With DFT (r2SCAN), we obtain for Ca(OH)2 (space group P21/c) a rate of change of the band gap with pressure of 83.8 meV/GPa, a calculated hydrostatic deformation potential of the gap (dE_g/dlnV) of -4.49 eV, a calculated volume deformation potential of the minimum direct band gap of -4.49 eV and a bulk modulus (K) of 53.6 GPa. When Ca(OH)2 (trigonal portlandite (brucite group), P-3m1) is measured, the bulk modulus is 39.6 GPa (single crystal, Brillouin spectroscopy).
With DFT (r2SCAN), we obtain for IrZn2Al (space group I4/mmm, No. 139) a 400–700 nm absorption cross section per volume of a sphere in water in the small-particle limit of 12 μm²/μm³ and a 700–1350 nm absorption cross section per volume of a sphere in water in the small-particle limit of 8.8 μm²/μm³.
Calculations on Nb3Bi (space group Pm-3n) with DFT (r2SCAN) yield a formation energy per atom of -0.05 eV/atom.
Calculations on ordered TiIn0.2Ga0.8 (space group P4/mmm, No. 123) with DFT (r2SCAN) yield an ε″ (interband, 0.5 eV) of 41, an ε″ (interband, 0.75 eV) of 21, an ε″ (interband, 1 eV) of 23, an ε″ (interband, 1.25 eV) of 23, an ε″ (interband, 1.5 eV) of 20 and an ε″ (interband, 2 eV) of 17.